First-principles data

We ran SevenNet-0 (machine-learned potential) on Ca3Zn9InGa2 (Fmm2, orthorhombic) and found that its polycrystalline transverse sound velocity is 1.351 km/s and its θ_D from elastic constants is 168.0 K. We ran PBEsol on a (11-20)-oriented surface of Sc4NiCu2Ga (R-3m, rhombohedral) (thickness t = 4.5 Å) and found that its density of states within about 0.2 eV of the Fermi energy is 1.077 states/eV per atom. We ran r2SCAN+rVV10 on a neutral nickel self-interstitial in La3Pt2NiIn3 (P31m, trigonal) (supercell of 27 atoms) (remark: doubtful: the average over energy may be far from the value at the Fermi level itself, and can even change the other way) and found that its density of states within about 0.4 eV of the Fermi energy is 0.606 states/eV per atom. We ran r2SCAN on iron substituting for vanadium in Y2VO5 (C2/c, monoclinic) (substituted fraction x = 1/4) (remark: doubtful: the cell isn't fully relaxed) and found that its calculated largest gap near E_F is 1.550 eV and its calculated gap between the highest occupied and lowest unoccupied levels is 0.281 eV. When Sc8C3Se4O (R-3m, rhombohedral) is calculated with mBEEF, the density of states within about 0.4 eV of the Fermi energy is 0.287 states/eV per atom. We ran HSE06 on the (11-20) surface of TiV2C2 (R-3m) (5.9 Å film) and found that its density of states within about 0.2 eV of the Fermi energy is 0.320 states/eV per atom. We ran SevenNet-0+D3(BJ) (machine-learned potential) on Pd2GeO6 (C2/m, monoclinic) and found that its compression modulus is 52 GPa. When ordered Ba0.5Ca0.5Zn2O3 (C2/m, monoclinic) is calculated with PBEsol, the formation energy from the elements is -1.87 eV atom⁻¹. When gallium substituting for aluminum (next to 6 Al, 2 Nb, 2 Ti and 2 W) in TiNbWAl5 (P4/mmm, tetragonal) (substituted fraction x = 1/20) is calculated with r2SCAN, the density of states within about 0.4 eV of the Fermi energy is 0.512 states/eV per atom. When a (100)-oriented surface of MgSc2Sn2 (P4/mbm, tetragonal) (thickness t = 3.7 Å) is calculated with r2SCAN+rVV10, the density of states within about 0.2 eV of the Fermi energy is 1.164 states/eV per atom. When a neutral scandium monovacancy (site 2 of 2) in Sc3SeS2 (Immm, orthorhombic) (relative to the pure elements, supercell of 30 atoms) is calculated with r2SCAN, the E_form is 0.67 eV. We ran r2SCAN on strontium zinc oxide (R-3m, rhombohedral) and found that its hole conductivity effective mass (directional harmonic mean) is 1.381 m_0. When a (101)-oriented surface of Ir3Si (I4/mcm, tetragonal) (thickness t = 10.9 Å) is calculated with HSE06 (remark: doubtful: it includes the strain energy of another functional's geometry), the surface energy σ is 2.64 J m⁻². We ran HSE06 on arsenic substituting for silicon (site 3 of 4) in ordered TiPtGe0.5Si0.5 (Pm, monoclinic) (substituted fraction x = 1/8) and found that its calculated largest gap near E_F is 1.598 eV and its calculated gap between the highest occupied and lowest unoccupied levels is 0.000 eV. We ran r2SCAN+D3(BJ) on a neutral gallium monovacancy (site 7 of 8) in ordered GaTe0.5Se0.125S0.375 (Pm, monoclinic) (relative to the pure elements, supercell of 32 atoms) (remark: doubtful) and found that its E_form is 2.12 eV. When a (10-11)-oriented surface of Mg2Rh3Ge2 (R-3m, rhombohedral) (thickness t = 7.2 Å) is calculated with PET-MAD-S 1.6 (machine-learned potential), the surface energy σ is 1.60 J m⁻². When a neutral nickel monovacancy in FrNiBr3 (P63/mmc, hexagonal) (relative to the pure elements, supercell of 30 atoms) is calculated with HSE06 (remark: doubtful: it includes the strain energy of another functional's geometry), the E_form is 5.29 eV. We ran sX-LDA on PtSTe (P21/m) and found that its density of states within about 0.4 eV of the Fermi energy is 0.287 states/eV per atom. We ran MACE-MPA-0 (machine-learned potential) on Ag substituting for Ti in MoSi2-type Ti2Pd (I4/mmm) (1 in 18) and found that its ΔE_sub is 0.97 eV. When yttrium substituting for magnesium (4-fold site) in magnesium orthosilicate (Cmc21, orthorhombic) (substituted fraction x = 1/12) is calculated with r2SCAN, the ΔE_sub is 2.08 eV. When L12 Fe3Pt is calculated with HSE12, the maximum atom-resolved spin moment is 3.307 μB. When it is measured, the ordered moment is 2.7 μB (for Fe). We ran r2SCAN on WTi5C4Si2 (P3m1, trigonal) and found that its length of lattice vector a is 3.070 Å and its c-axis lattice parameter is 17.53 Å. When NiSn4Sb5 (Fmmm, orthorhombic) is calculated with PBEsol, the cell volume per atom is 26.1 Å^3/atom. When a neutral tin monovacancy in AgAlSnSe4 (Imma, orthorhombic) (relative to the pure elements, supercell of 28 atoms) is calculated with LDA (remark: doubtful: it includes the strain energy of another functional's geometry), the E_form is 3.95 eV.